Computed values

Crystal, Symmetry, Case, Functional, Remark, Calculated smallest direct gap [eV], measured
BaSrHf2O6, Fm-3m, +1.6% biaxial strain in the (110) plane, PBE0@PBE, -, 5.975, -
tetragonal tungstic oxide, "P4/nmm, No. 129", -, r2SCAN, -, 0.892, "WO3 (P21/c): smallest direct gap = 3.5 eV (direct optical gap, photoelectrochemical)"
h-boron nitride, "P63/mmc, No. 194", (0001) in-plane biaxial strain of -1.5%, LDA, -, 3.527, "BN (hexagonal (layered), P63/mmc): smallest direct gap = 6.42 eV (film, 300 K, photocurrent excitation spectroscopy)"
Al2PSb, R3m, -3% uniaxial strain along [0001], GW (G₀W₀@PBE), -, 1.141, -
ordered RuGe0.5Si0.5, "P21, No. 4", -1.5% strain applied along the [010] axis, HSE06@PBE, "doubtful: the step to a band edge, which was taken from another method's bands, may not hold here", 0.292, "unstrained RuGe0.5Si0.5 (alloy, P213): band gap = 0.2 eV (electrical transport)"
AlB5N6, "Amm2, No. 38", -, HSE06@PBE, -, 4.465, -
Zr2LaKO6, "I-42m, No. 121", at 1.5 GPa, HSE06, -, 5.493, -
HfP2S6, "Fdd2, No. 43", (001) in-plane biaxial strain of +1%, PBE, -, 2.345, -
tetragonal tin(II) fluoride, -, +4.5% strain applied along the [001] axis, PBEsol, -, 3.673, -
ordered Ga0.5Al0.5As, "P3m1, No. 156", -, HSE06@PBE, -, 1.280, -
BiSbO4 (bismuth antimonate), "P21/c, No. 14", -, PBEsol, -, 1.520, -
CdF2 (cadmium(II) fluoride), "P42/mnm, No. 136", (001) in-plane biaxial strain of +2.4%, PBEsol, -, 2.797, unstrained CdF2 (Fm-3m): smallest direct gap = 8.7 eV
orthorhombic germanium monoselenide, -, -, LDA, -, 0.527, "smallest direct gap = 1.15 eV (single crystal, room-temperature absorption)"
PbAu2S3, "Cc, No. 9", -0.5% strain applied along the [010] axis, r2SCAN, -, 0.461, -
half-Heusler TiNiSn, F-43m, +1.5% biaxial strain in the (001) plane, GW (G₀W₀@PBE), -, 1.510, -
InGaAl2N4, P3m1, -, B3LYP, -, 2.633, -
ordered AlP0.5As0.5, "P-4m2, No. 115", -, GW (G₀W₀@PBE), -, 2.121, -
HfGeO4 (hafnium germanate), "Cmmm, No. 65", -, HSE06, -, 3.380, -
ordered PbS0.5Se0.25Te0.25, "Pm, No. 6", (100) in-plane biaxial strain of +0.75%, rev-vdW-DF2, -, 0.462, -
ordered Cd0.5Zn0.5S0.5Se0.5, "P3m1, No. 156", -, r2SCAN, -, 1.298, "Cd0.5Zn0.5S0.5Se0.5 (wurtzite, P63mc): band gap = 2.43 eV (film, 300 K, optical transmission)"
ordered In0.5Ga0.5S, "P63mc, No. 186", (0001) in-plane biaxial strain of +1.5%, PBE+D3(BJ), -, 0.697, -
CdTeMoO6, -, freestanding sheet, PBEsol, -, 3.285, -
ordered Sr0.5Ca0.5TiO3, "I-42m, No. 121", (001) in-plane biaxial strain of +1.6%, PBE0, -, 4.311, -
AlGa4InP6, "R3, No. 146", (0001) in-plane biaxial strain of +1%, HSE06@PBE, -, 1.921, -